formula; space group; case; functional; remark; result; experimental value
monoclinic ordered RbTe0.75Se0.25; Pm; -; PET-OMat-S (machine-learned potential); -; mean atomic volume 40.6 Å^3/atom; -
Sc5RhPd4; P4/mmm; -1% biaxial strain in the (100) plane; DFT (PBEsol); -; mean atomic volume 17.0 Å^3/atom; -
hexagonal Mg2LaZnP3; P63/mmc; -; PET-OMAD-S+D3(BJ) (machine-learned potential); -; lowest zone-centre optic mode frequency (negative when imaginary) 31.24 cm-1; -
orthorhombic CI2Se4; Pna21; -; HSE06+D3; -; calculated smallest valence-to-conduction band gap at the same k-point 2.484 eV; -
monoclinic Mn2Fe5Co3; P2/m; -; PBEsol+DMFT; -; "highest long-lived on-site d-electron moment in the paramagnetic (PM) phase 1.159 μ_B; maximum instantaneous local moment of a d shell 2.191 μ_B; quasi-particle mass in units of the bare band mass 2.068"; -
AgAlS2; Pna21; +1.5% uniaxial strain along [001]; hybrid DFT (HSE06); -; "calculated smallest valence-to-conduction band gap at the same k-point 3.247 eV; E_strained − E_unstrained 1.308 meV atom⁻¹; axial stress under uniaxial loading (tensile positive) 1.319 GPa"; unstrained AgAlS2 (I-42d): band gap 3.13 eV (single crystal, room-temperature gap)
tetragonal ordered CaIn0.8Al0.2; P4/mmm; -; PET-OMAD-S (machine-learned potential); -; "second-order elastic constant C44 38.89 GPa; Poisson's ratio (Voigt–Reuss–Hill average) 0.290"; -
NbTi3Se6Te2; P3m1; -; r²SCAN+D3(BJ); -; calculated E_g 0.00 eV; -
tetragonal Fe4CoZn5; P4/mmm; using the Fe4CoAl5 cell parameters; DFT (PBEsol); doubtful; E_MCA (positive: easy axis, negative: easy plane) 0.030 meV atom⁻¹; -
orthorhombic AsN2F5; Immm; -; PET-MAD-S 1.6+D3(BJ) (machine-learned potential); -; mean atomic volume 15.3 Å^3/atom; -
rhombohedral ordered CdSe0.8Te0.2; R3m; (11-20) in-plane biaxial strain of +1%, no out-of-plane cell relaxation; DFT (PBEsol); -; "E_strained − E_unstrained 1.559 meV atom⁻¹; mean in-plane stress (negative in compression) 1.067 GPa"; -
tetragonal FePt2Ni; P4/mmm; +2.25% shear deformation between [110] and [001]; EAM (force field); -; "E_strained − E_unstrained 1.753 meV atom⁻¹; shear stress component 1.963 GPa"; -